Calculated properties

## tetragonal GdRu₄Si₃B [P4/nmm, No. 129]
GGA-PBE results
largest site-resolved magnetic moment: 6.94 μ_B
saturation magnetisation μ_0M_s: 0.64 T
absolute spin polarisation at the Fermi level: 3 %
magnetic energy difference ΔE = E_other − E_FM (lowest-energy other order): 1 meV per magnetic atom

## orthorhombic VPdSi [Pnma, No. 62]
r²SCAN results
E_f: -0.58 eV/atom

## tetragonal Ag₃Mg₂F₇ [I4/mmm, No. 139]
r²SCAN results
E_f: -2.50 eV/atom

## orthorhombic K₂AgTaS₄ [Fddd, No. 70]
HSEsol results
E_f: -1.13 eV/atom

## Th3P4-type La₃Te₄
GGA-PBE results
density ρ: 6.77 g/cc
decomposition energy ΔE_d (compound minus competing phases): 1 meV/atom
E_coh per atom: 4.80 eV/atom
DOS at the Fermi level: 0.99 per eV per atom

## hexagonal Cs₂SrSn₄ [P6₃mc, No. 186]
GGA-PBE results
density ρ: 4.82 g/cc
decomposition energy ΔE_d (compound minus competing phases): 52 meV/atom
E_coh per atom: 2.60 eV/atom

## tetragonal Nb₄N₃
r²SCAN results
shear modulus of elasticity: 155.6 GPa
Young's modulus (Y): 398 GPa

## cubic Mn₂MoGa [Fm3̄m, No. 225]
GGA-PBEsol results
density ρ: 9.26 g/cc
DOS at the Fermi level: 0.85 per eV per atom

## tetragonal KBaRuH₇ [P4̄2₁m, No. 113]
r²SCAN results
E_f: -0.45 eV/atom

## MnCr2O6 [P21/c]
r²SCAN+U results
net magnetization: 0.78 μ_B/atom

## Li2Be3GeN4 [P-3m1]
r²SCAN results
shear modulus of elasticity: 90 GPa
Young's modulus (Y): 218 GPa

## rhombohedral ThWOs₂ [R3̄m, No. 166]
r²SCAN results
average volume per atom: 18.9 Å³ per atom

## tetragonal LuGeSi [I4₁/amd, No. 141]
GGA-PBE results
density ρ: 7.85 g/cc
decomposition energy ΔE_d (compound minus competing phases): 20 meV/atom
E_coh per atom: 4.68 eV/atom
DOS at the Fermi level: 0.39 per eV per atom

## monoclinic MnB₂O₄ [P2₁, No. 4]
r²SCAN+U results
average volume per atom: 8.8 Å³ per atom

## rhombohedral Ni₃Bi₂Se₂ [R3̄m, No. 166]
r²SCAN+rVV10 results
average volume per atom: 18.6 Å³ per atom
experimental value: Ni3Bi2Se2 (C2/m): volume = 19.37 Å³/atom (diffraction)

## cubic Ba₂GaTaO₆ [Fm3̄m, No. 225]
GGA-PBE results
density ρ: 7.67 g/cc
decomposition energy ΔE_d (compound minus competing phases): 16 meV/atom
E_coh per atom: 6.04 eV/atom

## hexagonal LiNbVO₃ [P6₃mc, No. 186]
HSE results
calculated band gap: 0.80 eV

## GdScSb [P4/nmm]
r²SCAN+rVV10 results
average volume per atom: 25.9 Å³ per atom

## monoclinic NbSbO₄ [Cc, No. 9]
r²SCAN results
density ρ: 5.62 g/cc
decomposition energy ΔE_d (compound minus competing phases): 5 meV/atom
E_coh per atom: 5.69 eV/atom
experimental value: NbSbO4 (stibiocolumbite, Pna21): density = 5.728 g/cm³ (calculated from X-ray cell)

## rhombohedral CaNiO₂ [R3̄m, No. 166]
r²SCAN results
largest site-resolved magnetic moment: 1.64 μ_B
saturation magnetisation μ_0M_s: 0.00 T
magnetic energy difference ΔE = E_other − E_FM (lowest-energy other order): -2 meV per magnetic atom

## orthorhombic Sr₂MnIF₅ [Immm, No. 71]
HSE results
net magnetization: 0.00 μ_B/atom

## monoclinic cesium tetraiodomercurate [P2₁/m, No. 11]
r²SCAN+rVV10 results
average volume per atom: 47.2 Å³ per atom
experimental value: Cs2HgI4 (P21): volume = 50.80 Å³/atom (diffraction)

## trigonal ScCrS₂ [P3̄m1, No. 164]
r²SCAN results
average potential for lithium uptake down to 0.05 V: 0.67 V
lithium storage capacity with a lower cutoff voltage of 0.05 V: 666 mAh/g
volume change on Li uptake down to 0.05 V: 86 %

## monoclinic LaYSi₂O₇ [C2, No. 5]
r²SCAN results
E_f: -3.47 eV/atom